First-principles data

Formula; Symmetry; System; Functional; Remark; Result; expt.
orthorhombic Cs₂HgSe₂; Pbam; -; SCAN; -; "unit-cell edge length a 8.274 Å; unit cell dimension b 10.411 Å; cell parameter along the c axis 4.781 Å"; a = 8.185, b = 10.33, c = 4.711 Å (100 K, diffraction, on the paper's own axes)
zinc-blende ZnSe; F4̄3m; -; LDA; without LO-TO splitting; highest optical phonon frequency at Γ 218 cm^-1; highest zone-centre phonon = 207 cm⁻¹ (zincblende, Raman scattering)
hexagonal K₃SmGa₃B₁₂S₁₂I; P6₃22; -; r²SCAN-L; 4f levels left out; calculated bandgap 2.6 eV; optical gap = 2.35 eV (diffuse reflectance)
CsCl-type HfCo; -; -; PBE0; -; E_f -0.5 eV per atom; formation enthalpy = -0.4923 eV/atom (experimental value quoted from Guo and Kleppa)
chalcopyrite AgGaS2; I-42d; -; r²SCAN+D4; -; E_f -0.6 eV per atom; formation enthalpy = -0.7846 eV/atom (298 K, EMF)
orthorhombic CsCeCdSe₃; Cmcm; -; PBE; -; "unit-cell edge length a 4.448 Å; unit cell dimension b 16.306 Å; cell parameter along the c axis 11.540 Å"; a = 4.388, b = 15.758, c = 11.424 Å (153 K, diffraction, on the paper's own axes)
orthorhombic NaMgF₃; Pnma; -; PBE0; -; cell volume per atom 11 Å³ per atom; volume = 11.15 Å³/atom (4 K, diffraction)
(NH4)6Sb4(SO4)3F12; P3; on the HSE06+D3 structure; HSE06; of the electrons alone, at long wavelengths; "RI 1.56; linear birefringence 0.00888"; -
monoclinic InSb₂S₄Cl; C2/m; -; BEEF-vdW; -; E_f -0.5 eV per atom; -
NbMn₂ Laves phase; -; -; BEEF-vdW; -; E_f -0.1 eV per atom; formation enthalpy = -45.2 kJ/mol (at 298 K, by drop calorimetry)
spinel Co₃O₄; -; -; optB88-vdW; -; cell volume per atom 9 Å³ per atom; volume = 9.43 Å³/atom (296 K, diffraction)
cubic NiCr₂O₄; Fd3̄m; -; B3LYP; -; incompressibility 186 GPa; NiCr2O4 (I41/amd): bulk modulus = 183 GPa (powder, 300 K, synchrotron XRD in helium-loaded diamond-anvil cell)
orthorhombic Dy₄GaSbS₉; Aea2; -; PBEsol; -; cell volume per atom 21 Å³ per atom; volume = 21.73 Å³/atom (293 K, diffraction)
monoclinic Sm₂O₃; -; -; LDA; 4f levels left out; calculated minimum direct energy gap 3.88 eV; Sm2O3 (B-form, C2/m): optical gap = 5.04 eV (film, 298 K, UV absorption edge)
zinc-blende AlP; F-43m; -; optB88-vdW; -; "longitudinal acoustic velocity (vL) 8.00 km s⁻¹; speed of sound (shear) 4.58 km s⁻¹; Debye temperature θD 546 K"; Debye temperature = 687 K (300 K)
L12 CrPt3; Pm-3m; -; r²SCAN+rVV10, corrected for spin-orbit coupling; -; E_f -0.3 eV per atom; -